Bi2Po2S (space group R-3m) | HSE06 with spin-orbit coupling | Eg (HSE06+SOC) 0.00 eV
Sr2MgIn2N4 (space group P21/c) | r²SCAN | mass per unit volume 5.47 g/cm³ | signed distance to the hull of all other phases (positive above) 65 meV atom⁻¹ | cohesive energy Ec 3.81 eV atom⁻¹
δ-YH2 (space group Fm-3m), compare: elements | DFT-LDA | V_LDA 11.15 A^3/atom | formation energy in the local density approximation -0.893 eV atom⁻¹ [lab value: volume = 11.71 Å³/atom (diffraction), formation enthalpy = -221.8 kJ/mol, or -0.7663 eV/atom (cubic, 298 K)]
GeRu2O5 (space group Cmc21) | r²SCAN | total magnetic moment per atom 0.03 μB per atom
NiOs2O6 (space group P42/mnm) | r2SCAN+U | signed distance to the hull of all other phases (positive above) -50 meV atom⁻¹
Ag3ScZrTe5 (space group Cm, No. 8) | r2SCAN+rVV10 | atomic volume 28.0 A^3/atom
HfTiMnNiSi2 (space group P21/m) | optB88-vdW | mass per unit volume 7.74 g/cm³ | signed distance to the hull of all other phases (positive above) 42 meV atom⁻¹ | electronic DOS g(EF) 0.65 per eV per atom
KBa2RuNb2O9 (space group P2/m, No. 10), double counting: following, bands: pbesol, kelvin: 600 | PBEsol+DMFT at 600 K, paramagnetic | energy gap from paramagnetic DMFT 0.0 eV | correlation-induced mass enhancement calculated with DMFT 1.61 | γ_DMFT per f.u. 15.0 mJ/(mol K²) | largest PM-state long-lived site magnetic moment along one axis calculated with DMFT 0.54 μ_B | max. local √⟨m_z²⟩ (DMFT) 1.43 μ_B
CuGa2PS2 (space group I-4m2, No. 119) | r2SCAN+rVV10 | incompressibility 89 GPa
CsMgAlF6 (space group Imma, No. 74), (110) facet | r²SCAN | surface energy 0.74 J/m2
Sr3Al3N5 (space group P-1, No. 2) | HSE | total magnetic moment per atom 0.00 μB per atom
Ti2CO2 (space group P-3m1) | r2SCAN+rVV10 | ΔHf -2.29 eV atom⁻¹